compound & space group & system & theory & remark & result & expt. \\
\hline
alpha-Ga2O3 & R-3c & - & PET-MAD-S 1.6+D3(BJ) (machine-learned potential) & - & mean atomic volume 9.6 Å^3/atom & Ga2O3 (C2/m): volume = 10.44 Å³/atom (273 K, diffraction) \\
C$_{2}$NbTa & P4/mmm, No. 123 & (110) face, 8.9 Å thick & DFT (LDA) & - & surface energy per unit area 1.92 J/m2 & - \\
Cu$_{2}$Ir & P-3m1, No. 164 & neutral hydrogen interstitial (H$_\text{i}$), -1.5% biaxial strain in the (0001) plane (cubic {111}), 27-atom supercell & vdW-DF2 & - & DOS within ~0.4 eV of E$_{F}$ 0.614 states/eV per atom & - \\
hexagonal MnCoGe & P63/mmc & (11-20) surface, 8.2 Å film & DFT-PBE & - & work function Φ 4.63 eV & - \\
AsP & R3m, No. 160 & - & rev-vdW-DF2 & - & bulk modulus K 56 GPa & - \\
L11 CoPt & - & (11-20) face, 9.3 Å thick & DFT-PBEsol & - & average distance from each atom to its closest neighbor 2.516 Å; extent of the slab's atomic coordinates along the surface normal 7.892 Å; shortest nearest-neighbor distance 2.397 Å & - \\
MoPt2-type Ni$_{2}$V & - & - & MEAM (force field) & doubtful: it relaxed to a cell whose proportions differ from the given one's by over 8% & mean atomic volume 12.1 Å^3/atom & volume = 11.57 Å³/atom (diffraction) \\
Ni$_{5}$Pd$_{2}$ & C2/m, No. 12 & (100) face, 8.0 Å thick & DFT (LDA) & - & DOS within ~0.2 eV of E$_{F}$ 1.832 states/eV per atom; spin polarization around the Fermi energy -78.39 %; largest atomic spin magnetic moment 0.818 Bohr magnetons & - \\
beta-B$_{2}$Mo & R-3m, No. 166 & (11-20) face, 6.0 Å thick & DFT (LDA) & doubtful: it includes the strain energy of another functional's geometry & surface energy per unit area 3.54 J/m2 & - \\
rock salt NY & Fm-3m, No. 225 & - & DFT-PBE & - & calculated minimum direct band gap 0.524 eV & smallest direct gap = 1.45 eV (powder, optical absorption edge) \\
Re$_{2}$S$_{2}$Sb & P2$_{1}$/m, No. 11 & - & DFT-PBE & - & mean atomic volume 18.7 Å^3/atom & - \\
AgC$_{2}$KMo$_{2}$ & P-6m2, No. 187 & indium on the silver site (InAg), 1/4 substitution & RPBE & doubtful: it includes the strain energy of another functional's geometry & substitution energy -1.00 eV & - \\
rock salt SSr & - & (001) face, 17.7 Å thick & HSEsol & - & calculated energy band gap 3.21 eV & bulk SSr (Fm-3m): band gap = 4.1 eV (298 K) \\
PbSnBi2 & P3m1 & (11-20) surface, 5.1 Å film & DFT-PBE & - & work function Φ 4.02 eV & - \\
rock salt PbSe & - & (001) face, 9.3 Å thick & DFT-PBE & - & ionization energy 4.51 eV & - \\
Ni$_{3}$Pd$_{2}$ & C2/m, No. 12 & (100) face, 3.7 Å thick & DFT-PBE & - & surface energy per unit area 1.81 J/m2 & - \\
CoCu2 & Fm-3m & (111) surface, 16.0 Å film & DFT-PBE & doubtful: the cells may differ in a second way, such as a distortion that only some of them made, so their differences needn't come from the stated change & average distance from each atom to its closest neighbor 2.368 Å; extent of the slab's atomic coordinates along the surface normal 12.89 Å; shortest nearest-neighbor distance 2.341 Å & - \\
In2SeS & P-3m1 & neutral S vacancy, 32-atom cell & PBE+D3(BJ) & - & average outward relaxation of the first-neighbor shell around the defect -0.252 Å; greatest distance moved by any host atom 0.252 Å & - \\
Os$_{2}$Si$_{2}$Th & I4/mmm, No. 139 & (100) face, 4.2 Å thick & DFT-r2SCAN & - & average distance from each atom to its closest neighbor 2.480 Å; extent of the slab's atomic coordinates along the surface normal 2.817 Å; shortest nearest-neighbor distance 2.337 Å & - \\
NiSeTe & P3m1, No. 156 & (11-20) face, 5.6 Å thick & DFT-PBEsol & - & work function Φ 4.94 eV & - \\
HfSe$_{8}$Zr$_{3}$ & P-3m1, No. 164 & nanosheet, number of layers: 2 & r2SCAN+rVV10 & - & conduction band minimum below the vacuum level 5.26 eV & - \\
MnCoAlSi & F-43m & As substituting for Si, 1 in 8 & DFT-PBEsol & - & substitution energy 1.13 eV & - \\
Al$_{2}$O$_{3}$ & P3$_{1}$21, No. 152 & (0001) face, 5.5 Å thick & DFT (LDA) & - & calculated minimum direct band gap 3.539 eV & bulk Al2O3 (α, R-3c): band gap = 8.8 eV (direct) \\
Al$_{2}$AsSb & P-4m2, No. 115 & tellurium on the arsenic site (TeAs), 1/8 substitution & DFT-PBE & doubtful & total spin magnetic moment of the cell 0.411 Bohr magnetons; largest atomic spin magnetic moment 0.006 Bohr magnetons & - \\
As$_{2}$In$_{3}$Sb & P3m1, No. 156 & (11-20) face, 4.4 Å thick & DFT (LDA) & - & conduction band minimum below the vacuum level 3.70 eV & - \\
Al$_{2}$LiRh & Fm-3m, No. 225 & cadmium on the aluminum site (CdAl), 1/16 substitution & DFT-r2SCAN & - & DOS within ~0.4 eV of E$_{F}$ 0.357 states/eV per atom & - \\
IrCoGeSi & P21 & (001) surface, 9.5 Å film & MACE-MPA-0 (machine-learned potential) & - & surface energy per unit area 1.83 J/m2 & - \\
zinc blende CdO & - & indium on the cadmium site (InCd), 1/16 substitution & DFT-PBE & doubtful & substitution energy -1.38 eV & - \\
AlIn5Ga2N6As2 & Imm2 & - & DFT-PBEsol & - & mean atomic volume 16.4 Å^3/atom & - \\
CuO & P4$_{2}$/mmc, No. 131 & chlorine on the oxygen site (ClO), doped with 12.5% chlorine and biaxially strained by +1% in the (001) plane & revPBE+D3(BJ) & - & DOS within ~0.4 eV of E$_{F}$ 0.604 states/eV per atom & - \\
TaW2 & Fmmm & (001) surface, 6.7 Å film & DFT (LDA) & - & DOS within ~0.2 eV of E$_{F}$ 0.942 states/eV per atom & - \\
Bi$_{2}$BrClO$_{2}$ & Imma, No. 74 & cadmium on the bismuth site (CdBi) (site 2 of 2), 1/8 substitution & DFT (LDA) & doubtful: it includes the strain energy of another functional's geometry & substitution energy 1.90 eV & - \\